SnSiO₄(010) slab [Pc], 5.3 Å film | HSE06@PBE | calculated direct gap E_g,dir: 4.654 eV
orthorhombic tridymite (SiO2) [C2221], (110) surface, 4.4 Å film | PBE | calculated direct gap E_g,dir: 5.877 eV; vs experiment: bulk SiO2 (P42/mnm): optical gap = 8.75 eV (single crystal, 290 K, optical absorption threshold)
palladium thiophosphate [P-3m1], atomically thin sheet, 2 layers | PBE0@PBE | calculated direct gap E_g,dir: 3.619 eV
BiSc₂N₃ (bismuth scandium nitride) [Immm], (010) surface plane, 9.6 Å film | HSE06 | calculated direct gap E_g,dir: 2.619 eV
zinc oxide(10-10) slab, 5.6 Å film | HSE06@PBE | calculated direct gap E_g,dir: 3.004 eV; vs experiment: bulk ZnO (P63mc): band gap = 3.37 eV (300 K)
CsKBr₂ (cesium potassium bromide), (11-20)-oriented slab, about 7 Å thick | PBEsol | calculated direct gap E_g,dir: 3.893 eV
Al₃P₂As(010) slab [Imm2], 11.8 Å film | HSE06@PBE | calculated direct gap E_g,dir: 2.360 eV
β-gallium selenide [P6₃/mmc], atomically thin sheet, 2 layers | HSE06@PBE | calculated direct gap E_g,dir: 2.307 eV; vs experiment: bulk GaSe (P63/mmc): smallest direct gap = 1.97 eV (powder, diffuse reflectance)
AlN [F-43m], (110) surface, 18.5 Å film | HSE06@PBE | calculated direct gap E_g,dir: 4.278 eV; vs experiment: AlN (F-43m): smallest direct gap = 5.93 eV (film, spectroscopic ellipsometry)
WMoSe₄ (tungsten molybdenum selenide) [Pmma], atomically thin sheet, 1 layer | GLLB-SC | calculated direct gap E_g,dir: 2.120 eV; vs experiment: bulk WMoSe4 (alloy, P63/mmc): smallest direct gap = 1.6 eV (80 K, reflectance)
ZrTiO4 [I-4m2], (100) surface, 7.8 Å film | HSE03 | calculated direct gap E_g,dir: 4.614 eV; vs experiment: bulk ZrTiO4 (alloy, Pbcn): band gap = 3.65 eV (diffuse reflectance at room temperature)
wurtzite-derived magnesium germanium nitride(100) slab, 11.0 Å film | HSE03 | calculated direct gap E_g,dir: 2.374 eV; vs experiment: MgGeN2 (Pna21): band gap = 4.28 eV (film, optical transmittance)
ZrSnN2Cl2 [C2/m], sheet, 1 layer | HSE06@PBE | calculated direct gap E_g,dir: 2.852 eV
In₂SiS(11-20) slab [R3m], 4.3 Å film | r2SCAN+rVV10 | calculated direct gap E_g,dir: 1.934 eV
norsethite BaMgC₂O₆(11-20) slab [R-3m], 5.1 Å film | PBE | calculated direct gap E_g,dir: 3.926 eV
GeSi₅ [I-4m2] | HSE06@PBE | calculated direct gap E_g,dir: 1.189 eV